At the DFT-r2SCAN level, YMg3Ga2 (P6/mmm, hexagonal) shows a K_0 of 55 GPa.
According to DFT-r2SCAN, Lu2RuCu3Si4 (P-4m2) has a K_0 of 140 GPa.
At the DFT-r2SCAN level, Sc4Ni4Ge7 (I4/mmm, tetragonal) shows a K_0 of 130 GPa.
At the DFT-r2SCAN level, LaIr2B2 (Fddd) shows a K_0 of 197 GPa.
At the r²SCAN+rVV10 level, Zr3AsTe3 (P2_1/m, monoclinic) shows a K_0 of 61 GPa.
According to DFT-r2SCAN, Ag2CdSiTe2Se2 (P1, triclinic) has a K_0 of 45 GPa.
According to DFT-r2SCAN, Mn2Co4GaGe (R-3m, rhombohedral) has a K_0 of 204 GPa.
At the DFT-r2SCAN level, CaPdGa (Pnma, orthorhombic) shows a K_0 of 72 GPa.
According to DFT-r2SCAN, SrSi2B2O8 (Pnma, orthorhombic) has a K_0 of 98 GPa.
According to DFT-r2SCAN, SrPd3As2 (C2/m, monoclinic) has a K_0 of 102 GPa.
According to DFT-r2SCAN, CdSe (P6_3mc, hexagonal) has a K_0 of 52 GPa. Measurements on CdSe (wurtzite, P63mc) find a bulk modulus of 53 GPa.
At the DFT-r2SCAN level, PbGa2O4 (Ama2) shows a K_0 of 67 GPa.
According to DFT-r2SCAN, HoFeRu (Imma, orthorhombic) has a K_0 of 136 GPa.
According to r²SCAN+rVV10, HgIn4As4Se (R3m, rhombohedral) has a K_0 of 58 GPa.
At the DFT-r2SCAN level, Ta5W (C2/m, monoclinic) shows a K_0 of 217 GPa.
At the DFT-r2SCAN level, SrIrP (P2_13, cubic) shows a K_0 of 109 GPa.
According to DFT-r2SCAN, TcRu2 (Cmcm, orthorhombic) has a K_0 of 337 GPa.
At the DFT-r2SCAN level, YRhGa3Ge (I4/mmm, tetragonal) shows a K_0 of 91 GPa.
At the DFT-r2SCAN level, CsAsF4 (P2_1, monoclinic) shows a K_0 of 15 GPa.
At the r²SCAN+U level, CoSn(PO4)2 (C2/m, monoclinic) shows a K_0 of 92 GPa.
At the r²SCAN+rVV10 level, ScGaO3 (P6_3cm, hexagonal) shows a K_0 of 202 GPa.
At the DFT-r2SCAN level, Ge2Te3 (C2, monoclinic) shows a K_0 of 11 GPa.
According to r²SCAN+rVV10, Ba5Bi3O (Pnma, orthorhombic) has a K_0 of 28 GPa.
According to DFT-r2SCAN, Ti3PbC2 (P6_3/mmc, hexagonal) has a K_0 of 157 GPa.